We ran Boltzmann equation in PET-MAD, on a structure that the potential relaxed and DFT didn't on ZnCuYP2 in No. 156 (temperature: 300) and found that its MLIP-BTE ⟨κ_lat⟩ at room temperature is 5.08 W/(m K), its lattice thermal conductivity (LTC) along the highest-LTC direction, MLFF-based BTE, 300 K is 5.96 W/(m K), its lattice contribution to the thermal conductivity at room temperature, minimized over direction (Boltzmann equation, ML interatomic potential) is 3.33 W/(m K), its κph anisotropy ratio (max/min, 300 K, MLFF + BTE) is 1.79, its orientation-averaged phonon thermal conductivity at room temperature excluding phonon-isotope scattering (BTE with MLIP force constants) is 5.17 W/(m K) and its MLIP-predicted mean relative line width of the phonon modes at room temperature from the Peierls-Boltzmann equation is 1.54 %.
When Pb2Cs2O3 in No. 199 (temperature: 300) is calculated with Boltzmann equation in PET-MAD, on a structure that the potential relaxed and DFT didn't, the MLIP-BTE ⟨κ_lat⟩ at room temperature is 0.86 W/(m K), the lattice thermal conductivity (LTC) along the highest-LTC direction, MLFF-based BTE, 300 K is 0.86 W/(m K), the lattice contribution to the thermal conductivity at room temperature, minimized over direction (Boltzmann equation, ML interatomic potential) is 0.86 W/(m K), the κph anisotropy ratio (max/min, 300 K, MLFF + BTE) is 1.00, the orientation-averaged phonon thermal conductivity at room temperature excluding phonon-isotope scattering (BTE with MLIP force constants) is 0.86 W/(m K) and the MLIP-predicted mean relative line width of the phonon modes at room temperature from the Peierls-Boltzmann equation is 6.00 %.
When Sr4Sb2Te in No. 122 (temperature: 300) is calculated with Boltzmann equation in PET-MAD, on a structure that the potential relaxed and DFT didn't, the MLIP-BTE ⟨κ_lat⟩ at room temperature is 1.53 W/(m K), the lattice thermal conductivity (LTC) along the highest-LTC direction, MLFF-based BTE, 300 K is 1.64 W/(m K), the lattice contribution to the thermal conductivity at room temperature, minimized over direction (Boltzmann equation, ML interatomic potential) is 1.48 W/(m K), the κph anisotropy ratio (max/min, 300 K, MLFF + BTE) is 1.11, the orientation-averaged phonon thermal conductivity at room temperature excluding phonon-isotope scattering (BTE with MLIP force constants) is 1.54 W/(m K) and the MLIP-predicted mean relative line width of the phonon modes at room temperature from the Peierls-Boltzmann equation is 1.43 %.
We ran Boltzmann equation in PET-MAD, on a structure that the potential relaxed and DFT didn't on TiPt2O6 in No. 58 (temperature: 300) and found that its MLIP-BTE ⟨κ_lat⟩ at room temperature is 21.85 W/(m K), its lattice thermal conductivity (LTC) along the highest-LTC direction, MLFF-based BTE, 300 K is 35.87 W/(m K), its lattice contribution to the thermal conductivity at room temperature, minimized over direction (Boltzmann equation, ML interatomic potential) is 13.19 W/(m K), its κph anisotropy ratio (max/min, 300 K, MLFF + BTE) is 2.72, its orientation-averaged phonon thermal conductivity at room temperature excluding phonon-isotope scattering (BTE with MLIP force constants) is 21.99 W/(m K) and its MLIP-predicted mean relative line width of the phonon modes at room temperature from the Peierls-Boltzmann equation is 2.13 %.
We ran Boltzmann equation in PET-MAD, on a structure that the potential relaxed and DFT didn't on ZnGa2GeN4 in I-4 (temperature: 300) and found that its MLIP-BTE ⟨κ_lat⟩ at room temperature is 85.40 W/(m K), its lattice thermal conductivity (LTC) along the highest-LTC direction, MLFF-based BTE, 300 K is 86.34 W/(m K), its lattice contribution to the thermal conductivity at room temperature, minimized over direction (Boltzmann equation, ML interatomic potential) is 83.51 W/(m K), its κph anisotropy ratio (max/min, 300 K, MLFF + BTE) is 1.03, its orientation-averaged phonon thermal conductivity at room temperature excluding phonon-isotope scattering (BTE with MLIP force constants) is 96.43 W/(m K) and its MLIP-predicted mean relative line width of the phonon modes at room temperature from the Peierls-Boltzmann equation is 0.33 %.
When Cu2AlBSe4 in I-4 (temperature: 300) is calculated with Boltzmann equation in PET-MAD, on a structure that the potential relaxed and DFT didn't, the MLIP-BTE ⟨κ_lat⟩ at room temperature is 4.85 W/(m K), the lattice thermal conductivity (LTC) along the highest-LTC direction, MLFF-based BTE, 300 K is 5.30 W/(m K), the lattice contribution to the thermal conductivity at room temperature, minimized over direction (Boltzmann equation, ML interatomic potential) is 4.63 W/(m K), the κph anisotropy ratio (max/min, 300 K, MLFF + BTE) is 1.14, the orientation-averaged phonon thermal conductivity at room temperature excluding phonon-isotope scattering (BTE with MLIP force constants) is 4.96 W/(m K) and the MLIP-predicted mean relative line width of the phonon modes at room temperature from the Peierls-Boltzmann equation is 1.97 %.
We ran Boltzmann equation in PET-MAD, on a structure that the potential relaxed and DFT didn't on Sn4Zn4K7Cs3Te17 in No. 160 (temperature: 300) and found that its MLIP-BTE ⟨κ_lat⟩ at room temperature is 0.24 W/(m K), its lattice thermal conductivity (LTC) along the highest-LTC direction, MLFF-based BTE, 300 K is 0.25 W/(m K), its lattice contribution to the thermal conductivity at room temperature, minimized over direction (Boltzmann equation, ML interatomic potential) is 0.24 W/(m K), its κph anisotropy ratio (max/min, 300 K, MLFF + BTE) is 1.06, its orientation-averaged phonon thermal conductivity at room temperature excluding phonon-isotope scattering (BTE with MLIP force constants) is 0.24 W/(m K) and its MLIP-predicted mean relative line width of the phonon modes at room temperature from the Peierls-Boltzmann equation is 6.20 %.
When VPO5 in No. 85 (temperature: 300) is calculated with Boltzmann equation in PET-MAD, on a structure that the potential relaxed and DFT didn't, the MLIP-BTE ⟨κ_lat⟩ at room temperature is 8.13 W/(m K), the lattice thermal conductivity (LTC) along the highest-LTC direction, MLFF-based BTE, 300 K is 10.92 W/(m K), the lattice contribution to the thermal conductivity at room temperature, minimized over direction (Boltzmann equation, ML interatomic potential) is 2.55 W/(m K), the κph anisotropy ratio (max/min, 300 K, MLFF + BTE) is 4.28, the orientation-averaged phonon thermal conductivity at room temperature excluding phonon-isotope scattering (BTE with MLIP force constants) is 8.14 W/(m K) and the MLIP-predicted mean relative line width of the phonon modes at room temperature from the Peierls-Boltzmann equation is 1.86 %.
We ran Boltzmann equation in PET-MAD, on a structure that the potential relaxed and DFT didn't on Bi2Nb3Te5 in I-43m (temperature: 300) and found that its MLIP-BTE ⟨κ_lat⟩ at room temperature is 5.76 W/(m K), its lattice thermal conductivity (LTC) along the highest-LTC direction, MLFF-based BTE, 300 K is 5.76 W/(m K), its lattice contribution to the thermal conductivity at room temperature, minimized over direction (Boltzmann equation, ML interatomic potential) is 5.76 W/(m K), its κph anisotropy ratio (max/min, 300 K, MLFF + BTE) is 1.00, its orientation-averaged phonon thermal conductivity at room temperature excluding phonon-isotope scattering (BTE with MLIP force constants) is 5.86 W/(m K) and its MLIP-predicted mean relative line width of the phonon modes at room temperature from the Peierls-Boltzmann equation is 0.66 %.
When Y2O3 in No. 206 (temperature: 300) is calculated with Boltzmann equation in PET-MAD, on a structure that the potential relaxed and DFT didn't, the MLIP-BTE ⟨κ_lat⟩ at room temperature is 12.32 W/(m K), the lattice thermal conductivity (LTC) along the highest-LTC direction, MLFF-based BTE, 300 K is 12.32 W/(m K), the lattice contribution to the thermal conductivity at room temperature, minimized over direction (Boltzmann equation, ML interatomic potential) is 12.32 W/(m K), the κph anisotropy ratio (max/min, 300 K, MLFF + BTE) is 1.00, the MLIP-predicted mean relative line width of the phonon modes at room temperature from the Peierls-Boltzmann equation is 1.36 % and the ratio of coherences' conductivity κC to total lattice thermal conductivity at room temperature (Boltzmann equation, machine-learned force field) is 7.36 %. Experimentally, it has a thermal conductivity of 13.5 W/(m K) (cubic, single crystal, 300 K).
We ran Boltzmann equation in PET-MAD, on a structure that the potential relaxed and DFT didn't on CdGeN2 in No. 33 (temperature: 300) and found that its MLIP-BTE ⟨κ_lat⟩ at room temperature is 25.68 W/(m K), its lattice thermal conductivity (LTC) along the highest-LTC direction, MLFF-based BTE, 300 K is 27.42 W/(m K), its lattice contribution to the thermal conductivity at room temperature, minimized over direction (Boltzmann equation, ML interatomic potential) is 22.91 W/(m K), its κph anisotropy ratio (max/min, 300 K, MLFF + BTE) is 1.20, its orientation-averaged phonon thermal conductivity at room temperature excluding phonon-isotope scattering (BTE with MLIP force constants) is 26.64 W/(m K) and its MLIP-predicted mean relative line width of the phonon modes at room temperature from the Peierls-Boltzmann equation is 0.76 %.
We ran Boltzmann equation in PET-MAD, on a structure that the potential relaxed and DFT didn't on GeO2 in No. 12 (temperature: 300) and found that its MLIP-BTE ⟨κ_lat⟩ at room temperature is 31.26 W/(m K), its lattice thermal conductivity (LTC) along the highest-LTC direction, MLFF-based BTE, 300 K is 45.90 W/(m K), its lattice contribution to the thermal conductivity at room temperature, minimized over direction (Boltzmann equation, ML interatomic potential) is 23.24 W/(m K), its κph anisotropy ratio (max/min, 300 K, MLFF + BTE) is 1.97, its orientation-averaged phonon thermal conductivity at room temperature excluding phonon-isotope scattering (BTE with MLIP force constants) is 32.54 W/(m K) and its MLIP-predicted mean relative line width of the phonon modes at room temperature from the Peierls-Boltzmann equation is 0.92 %. In experiments on GeO2 (P42/mnm), the thermal conductivity is 52.9 W/(m K) (film, 1100 nm, along c, 300 K, time-domain thermoreflectance).
When Cd4Sb4AsP3 in No. 5 (temperature: 300) is calculated with Boltzmann equation in PET-MAD, on a structure that the potential relaxed and DFT didn't, the MLIP-BTE ⟨κ_lat⟩ at room temperature is 2.25 W/(m K), the orientation-averaged phonon thermal conductivity at room temperature excluding phonon-isotope scattering (BTE with MLIP force constants) is 2.26 W/(m K), the MLIP-predicted mean relative line width of the phonon modes at room temperature from the Peierls-Boltzmann equation is 1.66 %, the ratio of coherences' conductivity κC to total lattice thermal conductivity at room temperature (Boltzmann equation, machine-learned force field) is 4.43 %, the relative contribution of four-phonon processes to the scattering of heat-carrying modes at room temperature, from the Boltzmann transport equation with a machine-learned potential is 11.8 % and the MLIP-BTE mean free path Λ50 at 50% thermal conductivity accumulation at room temperature is 99.2 nm.
When CuGeF6 in No. 2 (temperature: 300) is calculated with Boltzmann equation in PET-MAD, on a structure that the potential relaxed and DFT didn't, the MLIP-BTE ⟨κ_lat⟩ at room temperature is 4.34 W/(m K), the lattice thermal conductivity (LTC) along the highest-LTC direction, MLFF-based BTE, 300 K is 6.03 W/(m K), the lattice contribution to the thermal conductivity at room temperature, minimized over direction (Boltzmann equation, ML interatomic potential) is 2.13 W/(m K), the κph anisotropy ratio (max/min, 300 K, MLFF + BTE) is 2.84, the orientation-averaged phonon thermal conductivity at room temperature excluding phonon-isotope scattering (BTE with MLIP force constants) is 4.36 W/(m K) and the MLIP-predicted mean relative line width of the phonon modes at room temperature from the Peierls-Boltzmann equation is 2.98 %.
We ran Boltzmann equation in PET-MAD, on a structure that the potential relaxed and DFT didn't on TaLi3O4 in No. 15 (temperature: 300) and found that its MLIP-BTE ⟨κ_lat⟩ at room temperature is 3.34 W/(m K), its lattice thermal conductivity (LTC) along the highest-LTC direction, MLFF-based BTE, 300 K is 3.62 W/(m K), its lattice contribution to the thermal conductivity at room temperature, minimized over direction (Boltzmann equation, ML interatomic potential) is 3.10 W/(m K), its κph anisotropy ratio (max/min, 300 K, MLFF + BTE) is 1.17, its orientation-averaged phonon thermal conductivity at room temperature excluding phonon-isotope scattering (BTE with MLIP force constants) is 3.35 W/(m K) and its MLIP-predicted mean relative line width of the phonon modes at room temperature from the Peierls-Boltzmann equation is 3.52 %.
We ran Boltzmann equation in PET-MAD, on a structure that the potential relaxed and DFT didn't on ZrWRe2N6 in Amm2 (temperature: 300) and found that its MLIP-BTE ⟨κ_lat⟩ at room temperature is 37.10 W/(m K), its lattice thermal conductivity (LTC) along the highest-LTC direction, MLFF-based BTE, 300 K is 46.13 W/(m K), its lattice contribution to the thermal conductivity at room temperature, minimized over direction (Boltzmann equation, ML interatomic potential) is 19.37 W/(m K), its κph anisotropy ratio (max/min, 300 K, MLFF + BTE) is 2.38, its orientation-averaged phonon thermal conductivity at room temperature excluding phonon-isotope scattering (BTE with MLIP force constants) is 39.25 W/(m K) and its MLIP-predicted mean relative line width of the phonon modes at room temperature from the Peierls-Boltzmann equation is 0.32 %.